{"formula": "Mo3Cu8SO19F", "sg": "Pm, monoclinic", "xc": "HSE06", "calculated density [g/cc]": 4.34, "energy relative to competing phases [meV atom⁻¹]": 83}
{"formula": "CoNbO4", "sg": "I41md", "xc": "r2SCAN", "cell volume per atom [A^3/atom]": 10.2, "measured": "CoNbO4 (C2/m): volume = 11.76 Å³/atom (diffraction)"}
{"formula": "(010)-oriented GaFe4B4 surface", "sg": "Immm, orthorhombic", "xc": "r2SCAN", "vacuum work function [eV]": 4.98}
{"formula": "(010)-oriented In2CdMgI6 surface", "sg": "P21/m, monoclinic", "xc": "r2SCAN+rVV10", "surface formation energy [J m-2]": 0.26}
{"formula": "monoclinic CoSb2", "sg": "P21/c, monoclinic", "case": "without spin polarization", "xc": "r2SCAN", "cell volume per atom [A^3/atom]": 20.1}
{"formula": "(101)-oriented Al2Pd4BaSi2 surface", "sg": "P4/mmm, tetragonal", "xc": "r2SCAN", "surface formation energy [J m-2]": 1.11}
{"formula": "Ti2MnO5", "sg": "Cmcm, orthorhombic", "xc": "r2SCAN", "calculated density [g/cc]": 4.09, "energy relative to competing phases [meV atom⁻¹]": 13, "cohesive energy Ec [eV/atom]": 6.35}
{"formula": "CoMn", "sg": "P4mm, tetragonal", "xc": "r2SCAN", "magnetic moment [Bohr magnetons per atom]": 0.26}